Calculated properties

1. tetragonal HfO2, biaxial ε∥ = -2%, (110) plane: GW (G₀W₀@PBE) computed VBM–CBM gap 6.2 eV [experiment: unstrained HfO2 (phase not stated): band gap 5.68 eV]
2. MoWS4 [P-6m2, #187], at 3 GPa: PBEsol0 computed VBM–CBM gap 1.8 eV [experiment: MoWS4 (alloy, P63/mmc) at ambient pressure: band gap 1.4 eV (photoluminescence at ambient conditions)]